DFT results

When ε-HfH2 in I4/mmm is calculated with DFT (r2SCAN), the net spin moment is 0.00 μ_B/atom.
We ran r2SCAN+rVV10 on tetragonal La$_4$O$_4$TeS in P4/mmm, No. 123 and found that its heat of formation is -3.37 eV atom⁻¹.
We ran DFT-PBE on hexagonal NaCaBi in P6$_3$/mmc, No. 194 and found that its net spin moment is 0.00 μ_B/atom.
We ran hybrid DFT (HSE06) on orthorhombic K$_4$CaZnO$_4$ in I222, No. 23 and found that its cell volume per atom is 18.4 Å³/atom.
When tetragonal HgInAlTe$_4$ in I$\bar{4}$, No. 82 is calculated with hybrid DFT (HSE06), the calculated E$_g$ is 1.53 eV.
We ran r2SCAN with independent particles and HSE06's gap on tetragonal KNaAgPS$_4$ in I$\bar{4}$, No. 82 (gap: HSE06, wavelength: 1064, thickness: 500) and found that its independent-particle electronic dielectric constant is 4.41.
When CuAlCl4 in Pna21 is calculated with hybrid DFT (HSE06), the calculated direct band gap is 4.61 eV. Experimentally, CuAlCl4 (P-42c) has an optical gap of 4.39 eV (powder, diffuse reflectance).
We ran DFT (r2SCAN) on tetragonal Li$_2$Ag$_5$In in P4/mmm, No. 123 and found that its heat of formation is -0.15 eV atom⁻¹.
We ran a calculation of masses (PBEsol's bands fitted to HSE06's, without spin-orbit coupling) on trigonal ZrSeS in P$\bar{3}$m1, No. 164 and found that its HSE06 Fermi surface complexity factor for electrons is 5.3, its electron density-of-states effective mass (HSE06) is 1.96 m₀, its effective mass m* of electrons along the axis of smallest mass from the HSE06 hybrid functional is 0.47 m₀, its m$_e$* (HSE06, heaviest direction) is 2.26 m₀, its minimum same-k energy spacing from the lowest conduction band to the next near the conduction band minimum in HSE06 is 0.02 eV and its assured N$_v$*K* for electrons (HSE06) is 5.3.
When rhombohedral Mg$_2$BiI in R$\bar{3}$m, No. 166 is calculated with DFT-PBE, the calculated direct band gap is 0.54 eV.
We ran DFT (r2SCAN) on trigonal Ga$_2$UO$_6$ in P$\bar{3}$1m, No. 162 and found that its heat of formation is -2.56 eV atom⁻¹.
When KSnI3 in R3c is calculated with r2SCAN+rVV10, the net spin moment is 0.00 μ_B/atom.
When monoclinic InGa$_2$Se$_3$ in C2/m, No. 12 is calculated with r2SCAN+rVV10 with independent particles and HSE06's gap, where absorption reaches 1 per μm, the absorption onset (α = 1 μm⁻¹) is 1.57 eV.
When matlockite-type strontium chlorofluoride is calculated with the Bethe-Salpeter equation (on r2SCAN's bands), the lowest singlet exciton binding energy from the Bethe–Salpeter equation is 0.913 eV and the energy offset ΔE of the lowest optically bright exciton from the lowest singlet state is 521 meV.
We ran DFT-PBEsol on tetragonal K$_2$LiS in P4/nmm, No. 129 and found that its net spin moment is 0.00 μ_B/atom.
We ran DFT-PBE on tetragonal ScZr$_2$Sn in P4/mmm, No. 123 and found that its heat of formation is -0.38 eV atom⁻¹.